Computed values

Y2ZrP3 [I4/mmm], (001) in-plane biaxial strain of +0.5%
functional: DFT (r2SCAN)
mean atomic volume: 21.4 Å3/atom

CsAgS [P-6m2]
functional: MS0
mean atomic volume: 29.9 Å3/atom

ScIrRhGa [I-4m2]
functional: hybrid DFT (HSE06)
mean atomic volume: 14.8 Å3/atom

BaSr2Ca2O5 [C2/m]
functional: MACE-MPA-0+D3(BJ) (machine-learned potential)
mean atomic volume: 16.6 Å3/atom

Ge2STe [Cm], (001) in-plane biaxial strain of -1%
functional: DFT (r2SCAN)
remark: doubtful: it relaxed to a cell whose proportions differ from the given one's by over 8%
mean atomic volume: 24.7 Å3/atom

V2Ni [Fmmm], (010) in-plane biaxial strain of +2%
functional: hybrid DFT (HSE06)
mean atomic volume: 12.2 Å3/atom

scheelite CaWO4, ε_[001] = -2%, uniaxial
functional: optB88-vdW
mean atomic volume: 13.1 Å3/atom
experiment: unstrained CaWO4 (I41/a): volume 13.04 Å³/atom (298 K, diffraction)

Ba2Ag [Amm2]
functional: DFT (r2SCAN)
mean atomic volume: 47.4 Å3/atom